## rhombohedral BiInTe2 (R-3m)
r2SCAN+rVV10 results
volume per atom: 32.8 Å³/atom

## monoclinic SrLu3AlSiO9 (P21/c)
r²SCAN results
volume per atom: 13.2 Å³/atom

## cubic SiP2
r²SCAN results
volume per atom: 15.6 Å³/atom
lab value: volume = 15.36 Å³/atom (diffraction)

## monoclinic CaAlNbO5 (Cc)
r²SCAN results
volume per atom: 12.6 Å³/atom